Experiment gives F2Pb (Fm-3m) a band gap of 5.0 eV (cubic). When fluorite-type F$_{2}$Pb is calculated with LDA (VWN), the calculated energy gap is 4.3 eV.

When ClO$_{4}$Tl (F-43m) is calculated with HSE06@PBE, the calculated energy gap is 6.4 eV.

When SSeZn$_{2}$ (P3m1) is calculated with DFT (PBE), the calculated energy gap is 1.4 eV.

As measured, unstrained B2Sc (P6/mmm) has a band gap of 0 eV (a metal, no gap). We ran DFT (PBE) on AlB2-type B$_{2}$Sc (P6/mmm) (+4.5% shear strain between [11-20] and [0001]) and found that its calculated energy gap is 0.0 eV.

Measurements on unstrained NTi (rock-salt (B1), Fm-3m) find a band gap of 0 eV (a metal, no gap). When rock-salt NTi (+3.6% uniaxial strain along [001]) is calculated with DFT (PBEsol), the calculated energy gap is 0.0 eV.

When antifluorite Rb$_{2}$S (Fm-3m) (at 2 GPa) is calculated with HSE06 hybrid DFT, the calculated energy gap is 3.3 eV.

We ran DFT (PBEsol) on InN$_{3}$Sc$_{2}$ (I4/mmm) (+0.75% biaxial strain in the (001) plane) and found that its calculated energy gap is 0.5 eV.

As measured, unstrained Ca (Fm-3m) has a band gap of 0 eV (a metal, no gap). When fcc Ca (-3% biaxial strain in the (001) plane) is calculated with DFT (PBEsol), the calculated energy gap is 0.0 eV.

Experimentally, CuAlSe2 (chalcopyrite, I-42d) has a band gap of 2.67 eV (298 K). We ran r2SCAN meta-GGA on CuAlSe2 (R-3m) and found that its calculated energy gap is 1.4 eV.

In experiments on unstrained Al4C3 (R-3m), the band gap is 2.3 eV (single crystal, optical absorption). When rhombohedral Al$_{4}$C$_{3}$ (R-3m) (+2.25% uniaxial strain along [0001], other dimensions held) is calculated with HSE06 hybrid DFT, the calculated energy gap is 2.1 eV.

When Ge5Si (P3m1) (+2.25% biaxial strain in the (11-20) plane) is calculated with GFN1-xTB (tight binding), the calculated energy gap is 0.0 eV.

When Al$_{3}$N$_{4}$Sc (P3m1) (on the lattice of GaAl3N4) is calculated with PBE0, the calculated energy gap is 5.1 eV.

We ran revPBE on GeMg$_{4}$Sn (P4/mmm) (remark: doubtful: so small a gap may close between the k-points) and found that its calculated energy gap is 0.1 eV.

When half-Heusler NbCoSb (F-43m) is calculated with DFT (PBEsol), the calculated energy gap is 0.0 eV.

We ran GW (G₀W₀@PBE) on GeSi$_{4}$Sn (I-4m2) (+1.5% biaxial strain in the (001) plane) and found that its calculated energy gap is 0.7 eV.

In the lab, O4VY (I41/amd) shows a band gap of 3.7 eV (host lattice of activated phosphor). When wakefieldite (O$_{4}$VY) is calculated with PW91, the calculated energy gap is 2.9 eV.

When half-Heusler LuPdSb (F-43m) is calculated with HSE06 hybrid DFT, the calculated energy gap is 0.4 eV.

We ran WC on Al3SbAs2 (I-4m2) and found that its calculated energy gap is 1.1 eV.

When Ba$_{2}$O$_{6}$WZn (Fm-3m) (at 8 GPa) is calculated with HSE06@PBE, the calculated energy gap is 4.9 eV.

We ran PBE+D3(BJ) on AlBP$_{2}$ (R3m) and found that its calculated energy gap is 0.4 eV.

When CMo$_{2}$NTi$_{4}$ (P-3m1) is calculated with r2SCAN meta-GGA, the calculated energy gap is 0.0 eV.

We ran GW (G₀W₀@PBE) on CuAu-I AlAs$_{2}$Ga (-3.6% uniaxial strain along [001]) and found that its calculated energy gap is 1.6 eV.

Experimentally, CdF2 (Fm-3m) at ambient pressure has a band gap of 8.0 eV (approximate value). We ran HSE06@PBE on fluorite CdF$_{2}$ (at 10 GPa) and found that its calculated energy gap is 5.4 eV.

Experiment gives unstrained GaAs (sphalerite, F-43m) a band gap of 1.43 eV (at Γ). We ran PBE0 on zinc-blende GaAs (F-43m) (-1.5% uniaxial strain along [001]) and found that its calculated energy gap is 1.9 eV.